Computed values

formula & space group & case & theory & remark & net magnetic moment μ [μB per atom] & measured \\
\hline
FeCo2CSn & P4/mmm & +3.38% shear strain between [001] and [110] & LDA & - & 0.00 & - \\
cubic VZr & Pm$\bar{3}$m & - & PBE & not the ground state & 1.06 & - \\
cubic V$_4$TlMn$_3$O$_{12}$ & Im$\bar{3}$ & - & PBE+U & - & 0.90 & - \\
orthorhombic CrSBr & Pmmn & - & PBEsol & - & 1.00 & saturation moment per atom 0.9167 μB (orthorhombic layered van der Waals, single crystal, in a saturating field, magnetization) \\
orthorhombic MgCoO$_2$ & Pmn2$_1$ & (010) in-plane biaxial strain of +2%, no out-of-plane cell relaxation & PBE+U & - & 0.75 & - \\
monoclinic ZnCrMnO$_4$ & C2/c & - & PBE+U & - & 0.00 & - \\
cubic HoAuSn & F$\bar{4}$3m & biaxial ε$_∥$ = +3%, (001) plane & WC & - & 1.24 & - \\
Cd3MnTe4 & Pmm2 & +4.5% biaxial strain in the (001) plane & r2SCAN & - & 0.00 & - \\
tetragonal CrMoO$_6$ & P4/mmm & - & LAK & doubtful & 0.00 & - \\
orthorhombic Pb$_2$CdFeO$_4$ & Pmmm & - & PBEsol & - & 0.39 & - \\
tetragonal Gd$_2$CuO$_4$ & I4/mmm & biaxial ε$_∥$ = +1.5%, (001) plane & PBE & - & 1.99 & - \\
VSn4S9Se & P3m1 & - & HSE03 & - & 0.07 & - \\
monoclinic K$_2$Mn$_3$GaO$_8$ & C2/m & - & r2SCAN & - & 0.71 & - \\
tetragonal TaRuCoTi & P4mm & - & PBE & doubtful & 0.39 & - \\
monoclinic VBrCl & Cm & at p = 1 GPa & LDA & - & 0.00 & - \\
full-Heusler TiCo$_2$Sn & - & - & LDA & - & 0.43 & saturation moment per atom 0.49 μB \\
Rb5Fe2VO6 & I-42d & - & r2SCAN & - & 0.43 & - \\
TiVO4 & I-4m2 & +2.25% biaxial strain in the (110) plane & PBE & - & 0.17 & - \\
orthorhombic VNbS$_4$ & Cmmm & - & PBE & - & 0.16 & - \\
rhombohedral LiMnF$_3$ & R$\bar{3}$ & - & WC & not the ground state & 1.00 & - \\
orthorhombic MnFe$_2$Ni$_3$ & Pmmm & biaxial ε$_∥$ = -2.4%, (100) plane & PBEsol & - & 1.31 & - \\
rhombohedral RuCo & R$\bar{3}$m & - & RPBE & not the ground state & 0.53 & - \\
tetragonal WFePtNi & P4mm & - & LAK & - & 1.04 & - \\
orthorhombic Rb$_2$Fe$_2$O$_3$ & Pnma & - & r2SCAN & - & 0.00 & - \\
hexagonal MnAs & P6$_3$/mmc & from an initial WZ structure & LDA & not the ground state & 1.24 & saturation moment per atom 1.7 μB (hexagonal NiAs-type, single crystal, 0 K, magnetization) \\
CrSe$_2$ & - & nanosheet, in-plane uniaxial ε = +4%, ⊥ shortest lattice translation & LDA & - & 0.71 & - \\
RuPtMn2 & F-43m & - & WC & not the ground state; doubtful & 1.22 & - \\
orthorhombic TaVO$_4$ & Cmmm & in the TaWO$_4$ lattice & PBE & - & 0.29 & - \\
K3Fe2F9 & P-62c & - & PBE+U & - & 0.71 & - \\
rhombohedral BiFeO$_3$ & R3c & at p = 1.5 GPa & PBE & - & 0.00 & BiFeO3 (perovskite): saturation moment per atom 0.01 μB (in a saturating field, 5 K, weak ferromagnetism of canted antiferromagnet, epitaxial film, SQUID magnetometry) \\
monoclinic La$_8$Ni$_2$V$_2$O$_{17}$ & C2 & - & PBE+U & - & 0.28 & - \\
tetragonal RbMnTe$_2$ & I$\bar{4}$m2 & biaxial ε$_∥$ = +3%, (001) plane & LDA & - & 1.00 & - \\